{"formula": "Sr₂SnSe₅", "sg": "P2₁2₁2, No. 18", "xc": "RPBE", "formation enthalpy [eV atom⁻¹]": -1.10}
{"formula": "monoclinic germanium monophosphide", "expt.": "volume = 20.75 Å³/atom (90 K, diffraction)", "xc": "revTPSS", "volume per atom [Å³ per atom]": 22.0}